compound; space group; system; method; result; measured
Ag; Fm-3m; -; GGA-PBEsol; electrons' mean free path at 300 K 52.67 nm; -
LiScS2; #166; +1.5% uniaxial strain along [1-100]; PBE0; calculated smallest direct gap 4.286 eV; -
cubic KTaO3; -; -; PET-OMAD-S (machine-learned potential); "shear modulus (Hill average) 119.9 GPa; Young's modulus (Hill average) 297.9 GPa; elastic constant C11 428.9 GPa; elastic constant C12 74.64 GPa; elastic constant C44 91.88 GPa; Poisson's ratio (Hill average) 0.242"; shear modulus = 124 GPa, Young's modulus = 316 GPa, C11 = 434.4 GPa (cubic perovskite, single crystal, Brillouin scattering), C12 = 103 GPa (cubic, single crystal, 298 K), C44 = 109 GPa (cubic, single crystal, 298 K), Poisson's ratio = 0.27
layered LiCoO2; R-3m; -2% biaxial strain in the (10-10) plane; GGA-PBEsol; "lattice constant a 2.824 Å; lattice constant c 13.54 Å; density 5.298 g/cm³; mean distance to the nearest neighbour 1.930 Å; shortest distance from Co to its first shell of neighbours 1.895 Å; longest distance from Co to its first shell of neighbours 1.910 Å"; "unstrained LiCoO2 (R-3m): a = 2.816, c = 14.08 Å (powder X-ray diffraction); unstrained LiCoO2 (layered rhombohedral, R-3m): density = 5.05 g/cm³"